Computed values

PBEsol gives ordered ZnS0.4Se0.4Te0.2 [I-4m2, tetragonal] an atomic volume of 22.1 Å³ per atom. LDA gives Cd2Ag3 [Immm] an atomic volume of 17.2 Å³ per atom. r²SCAN gives Cd2GeSe4 [I-42m, tetragonal] an atomic volume of 28.7 Å³ per atom. PBEsol predicts that LiGaSe2 [P-4m2] has an atomic volume of 22.7 Å³ per atom. Experiment gives LiGaSe2 (Pna21) a volume of 22.98 Å³/atom (diffraction). LDA gives PdNiO2 [R-3m] (-1% biaxial strain in the (0001) plane) an atomic volume of 10.0 Å³ per atom. r²SCAN+D3(BJ) gives Ag3Cu [Pm-3m] an atomic volume of 15.5 Å³ per atom. PBEsol gives MgHfO3 [R3c] an atomic volume of 11.3 Å³ per atom. PET-OMat-S+D3(BJ) (machine-learned potential) gives GeBiTe3 [R-3, rhombohedral] (under uniaxial strain of +4.5% in the [1-100] direction) an atomic volume of 32.4 Å³ per atom.